First-principles data

1. tetragonal Fe4CoNi15 (space group P4/mmm), -1% uniaxial strain along [110]: GGA-PBEsol mean strain normal to the load axis 0.281 %
2. Ti3Si4C7 (space group R3m), +0.8% biaxial strain in the (0001) plane: GGA-PBEsol harmonic mean of the directional hole effective masses 0.780 m0, elastic strain energy 1.892 meV atom⁻¹, mean biaxial stress (tension positive) 3.358 GPa
3. trigonal LuTiTaO6 (space group P-31c): SevenNet-0 (machine-learned potential) formation enthalpy -3.23 eV/atom
4. Li2Ga2SiS6 (space group Cc), on the lattice of Li2In2SiS6: LMBJ calculated min. direct gap 3.797 eV
5. WC-type NbN, at 1.5 GPa: GGA-PBEsol mean atomic volume 10.6 Å³ per atom [measured: NbN (P-6m2) at ambient pressure: volume = 10.44 Å³/atom (diffraction)]
6. monoclinic Sc2AlGaN4 (space group Pm), at 10 GPa: B1WC calculated energy gap 2.76 eV
7. rhombohedral Sr3B2O6 (space group R-3c): r²SCAN calculated min. direct gap 5.183 eV
8. Cu6Fe2SnS8 (space group P-4m2), +3% biaxial strain in the (001) plane, other dimensions held: r²SCAN (remark: not the ground state) average nearest-neighbor distance 2.335 angstrom, shortest bond length from Fe to its first coordination sphere 2.338 angstrom, largest Fe–ligand distance in the first coordination shell 2.343 angstrom
9. Sc4Zr2Al2SiC (space group I4/mmm), -1.2% uniaxial strain along [100]: MGGAC DOS within ~0.2 eV of EF 0.429 states/eV per atom
10. trigonal TiVCrN3 (space group P3m1): MACE-MPA-0 (machine-learned potential) (remark: without LO-TO splitting) top zone-centre optical mode 508 cm^-1
11. BaAs (space group P-6m2): HSE calculated min. direct gap 1.478 eV
12. rhombohedral MgMn2GeO6 (space group R3): MACE-MPA-0 (machine-learned potential) (remark: not the ground state) elastic constant C44 62.34 GPa, Poisson's ratio (Voigt–Reuss–Hill average) 0.303, longitudinal sound velocity vl (polycrystalline) 7.345 km/s, shear sound speed (polycrystalline) 3.904 km/s, Debye temperature from elastic constants 593.2 K
13. cubic V3W5 (space group Im-3m), +2.4% uniaxial strain along [111]: MS-B86bl DOS within ~0.2 eV of EF 0.552 states/eV per atom
14. tetragonal La2BiAs (space group P4/mmm): HSE calculated energy gap 0.00 eV
15. orthorhombic MoCr2C (space group Cmcm), -0.75% uniaxial strain along [100]: GGA-PBEsol DOS within ~0.2 eV of EF 0.719 states/eV per atom, elastic strain energy 0.667 meV atom⁻¹, uniaxial stress (tension positive) -2.617 GPa
16. Sr2ZrPtO6 (space group I4/m): LDA calculated energy gap 1.59 eV
17. rhombohedral Mg2MoInO6 (space group R3): MS1 maximum local spin moment 0.856 Bohr magnetons
18. NaBa4Ta3O12 (space group Im-3m), +1.5% shear strain between [110] and [001]: GGA-PBEsol (remark: doubtful) harmonic mean of the directional hole effective masses 3.242 m0
19. monoclinic Na2CO3 (space group P2_1/m): GGA-PBEsol average Na-site bond length (3 nearest neighbors) 2.346 angstrom
20. monoclinic InNbO4 (space group P2/c), +1% biaxial strain in the (001) plane: r²SCAN harmonic mean of the directional hole effective masses 1.989 m0, elastic strain energy 1.947 meV atom⁻¹, mean biaxial stress (tension positive) 2.777 GPa
21. orthorhombic BaEr2PdO5 (space group Immm): PET-OMat-S (machine-learned potential) mean atomic volume 14.7 Å³ per atom
22. triclinic CdBiAsO5 (space group P-1), +3% biaxial strain in the (001) plane: r²SCAN elastic strain energy 7.519 meV atom⁻¹, mean biaxial stress (tension positive) 2.839 GPa
23. tetragonal MgSn3O4 (space group P4mm), at 1 GPa: HSE calculated min. direct gap 2.395 eV
24. monoclinic Zr2S3 (space group C2/m), -2.25% uniaxial strain along [100], other dimensions held: GGA-PBEsol DOS within ~0.2 eV of EF 0.431 states/eV per atom, elastic strain energy 5.448 meV atom⁻¹, uniaxial stress (tension positive) -3.981 GPa
25. monoclinic Ag8Sn2Sb (space group C2/m): r²SCAN mean atomic volume 20.6 Å³ per atom
26. triclinic C16H22Br6F2N2Sn (space group P-1): HSE06+D3(BJ) formation enthalpy -0.36 eV/atom
27. monoclinic Pb3SnS4 (space group C2/c), -1% uniaxial strain along [001]: GGA-PBEsol elastic strain energy 0.506 meV atom⁻¹, uniaxial stress (tension positive) -0.591 GPa
28. orthorhombic Cs2Ca2H2Cl3F (space group Fmmm): r2SCAN+SOC mean atomic volume 25.5 Å³ per atom
29. trigonal BaCd2P2 (space group P-3m1), -1.5% biaxial strain in the (11-20) plane: HSE06@PBE calculated energy gap 1.36 eV [measured: unstrained BaCd2P2 (P-3m1): band gap = 1.46 eV (powder, photoluminescence)]
30. orthorhombic Mo2Rh3Co3 (space group Amm2): PET-OMat-S (machine-learned potential) formation enthalpy -0.13 eV/atom
31. orthorhombic La4RhCu3 (space group Pmm2): r²SCAN (remark: without LO-TO splitting) top zone-centre optical mode 134 cm^-1
32. cubic TaAl (space group Pm-3m): r²SCAN formation enthalpy 0.07 eV/atom [measured: TaAl (phase not stated): formation enthalpy = -19.2 kcal/mol (298 K)]